| crystal | symmetry | case | theory | maximum spin magnetic moment on a single atom [μ_B] | experiment |
|---|---|---|---|---|---|
| USb2 | Pnma | - | HSE12 | 2.073 | USb2 (P4/nmm): ordered moment = 1.88 μB (for U) |
| Ca2MnO3 | Immm | - | DFT-HSE06 | 4.557 | - |
| C12H14MnN4O14 | P-1 | pressure: 0.5 GPa | DFT-HSE06 | 4.187 | - |
| BaSrFe2O6 | P4/mmm | shear strain of +6.75% between the [001] and [100] directions | HSE12s | 3.999 | - |